DFT results

DFT (LDA) predicts that MnFeSb [P4/nmm] (on the lattice of MnFeAs) has a magnetic moment of 0.0 μB per atom. DFT (r2SCAN) predicts that SiSn [P63mc] has a theoretical minimum direct energy gap of 0.664 eV. PET-OMAD-S (machine-learned potential) predicts that LaSc3N4 [Cmmm] (Imma order with 42% unlike pairs) has a heat of formation of -1.7 eV per atom. MACE-MPA-0 (machine-learned potential) gives copper gallium oxide (CuGaO2) [P-6m2] a bulk modulus B0 of 144 GPa. Experimentally, CuGaO2 (delafossite, R-3m) has a bulk modulus of 202 GPa (powder). rVV10 predicts that W2Se3Te [Cm] (remark: doubtful) has an electron effective mass of 0.51 m_0. DFT (PBEsol) predicts that Pb3S2Se [P-3m1] has a unit cell dimension a of 4.215 angstrom, a length of lattice vector c of 10.32 angstrom, a mass density of 7.999 g/cc and a mean nearest-neighbor separation of 2.967 angstrom. DFT (PBEsol) predicts that zinc-blende SiGe [F-43m] has a VRH shear modulus G of 55.35 GPa, a VRH-averaged elastic modulus E of 135.3 GPa, an energy relative to the P3m1 phase of 3.80 meV atom⁻¹, a Poisson's ratio νH in the Hill approximation of 0.222 and an empirically estimated Vickers hardness of 8.357 GPa. DFT (PBEsol) predicts that Hf5Zr5Pt6 [Amm2] has a volume per atom of 19 Å3/atom.